DFT results

In the lab, C4H5N2O3P (P21/c) at ambient pressure shows a volume of 10.90 Å³/atom (293 K, diffraction). r²SCAN+D3(BJ) gives C4H5N2O3P (P2_1/c) (under 4 GPa pressure) a volume per atom of 8.5 Å³/atom.
SCAN+rVV10 gives CrGa (P4/nmm) an enthalpy of formation of 0.11 eV atom⁻¹.
PBEsol gives CsInZnF6 (P312) a B0 of 32 GPa.
rev-vdW-DF2 predicts that MoH3F3 (R3m) (at 8 GPa) has an effective mass of electrons of 2.52 m0.
GW (G0W0@HSE06) gives KTlO (C2/m) (-1.2% uniaxial strain along [010]) a calculated Eg of 2.41 eV.
SevenNet-l3i5 (machine-learned potential) predicts that Co4Pd3Ni3 (P3m1) (uniaxially strained by -2% along [11-20]) has an energy relative to the unstrained structure of 3.363 meV per atom and a stress along the uniaxial loading direction (positive for tension) of -4.524 GPa.
r2SCAN predicts that SrCaCo4O4 (I422) has a theoretical density of 4.568 g/cm³, a mean nearest-neighbour distance of 2.038 Å, a lattice constant a of 6.354 Å, a unit-cell parameter c of 7.698 Å and an average nearest-neighbor distance at the 3-coordinate O site of 1.873 Å.
r²SCAN+rVV10 gives RhMnNi2Se8 (C2/m) (at 4 GPa) (remark: not the ground state) a lattice constant a of 12.35 Å, a unit cell dimension b of 7.092 Å, a unit-cell parameter c of 4.912 Å, a theoretical density of 7.000 g/cm³, a mean nearest-neighbour distance of 2.391 Å and a minimum distance from Rh to its nearest neighbors of 2.438 Å.
PBEsol predicts that NaLaNiCuAs2 (P-6m2) (-1.6% biaxial strain parallel to (0001)) has a volume per atom of 19.5 Å³/atom.
HSE06 predicts that Cs2AuAs (Cmcm) has a calculated Eg of 1.52 eV.
PBEsol predicts that In8Sb2AsP3 (Pm) has a volume per atom of 23.8 Å³/atom.
PET-MAD-S 1.6 (machine-learned potential) predicts that TiNbSn2As2 (P4mm) (+4.5% biaxial strain parallel to (001)) has an energy relative to the unstrained structure of 59.21 meV per atom and a half-trace of the in-plane stress tensor (compression negative) of 9.041 GPa.
HSE06 gives CaAg2Ge2 (I4/mmm) a calculated Eg of 0.00 eV.
TM predicts that Mo4GaTe4Se4 (F-43m) (+1.5% biaxial strain in (001), no Poisson relaxation) (remark: doubtful: the smearing may have much effect on the result) has a spin polarization near EF of -13.39 % and a maximum spin magnetic moment on a single atom of 0.204 Bohr magnetons.
vdW-DF3-opt2 predicts that KHgBr3 (Pm-3m) has a Poisson's ratio (Voigt–Reuss–Hill average) of 0.368, a longitudinal acoustic velocity (polycrystalline average) of 2.881 km/s, a transverse wave speed cT in a polycrystalline solid of 1.315 km/s and an elastic Debye temperature θD of 136.2 K.
BEEF-vdW gives Ru7Ge4 (Imm2) a DOS within ~0.4 eV of EF of 0.877 states/eV per atom.
r²SCAN+D3(BJ) gives Sr9Cd4Bi9 (Pbam) a DOS within ~0.4 eV of EF of 0.266 states/eV per atom.
LDA predicts that C6Cl4Se6Ru2 (C2/m) (under 2 GPa pressure) has an effective mass of electrons of 0.71 m0.
r²SCAN+D3(BJ) gives C6H4Br2O2Te (Pc) an effective mass of electrons of 1.80 m0.
PET-OMat-S (machine-learned potential) predicts that CsHg2InTe4 (I222) (remark: without LO-TO splitting) has an ω_max(Γ) of 187 cm-1.
HSE06 gives Pb2AlNbO6 (Fm-3m) (uniaxial ε_[110] = +2.4%, ε⊥ = 0) a calculated minimum direct band gap of 3.577 eV, a mh* (harmonic average over directions) of 0.422 m0, an energy relative to the unstrained structure of 6.376 meV per atom and a stress along the uniaxial loading direction (positive for tension) of 7.395 GPa.
PBEsol predicts that FeRh3Ni3 (I4mm) has a volume per atom of 12.0 Å³/atom.
r²SCAN-L predicts that CdZn4S2Se3 (I-4m2) has an enthalpy of formation of -0.82 eV atom⁻¹.
PET-OMat-S (machine-learned potential) gives V4NO (I41md) (remark: without LO-TO splitting) an ω_max(Γ) of 612 cm-1.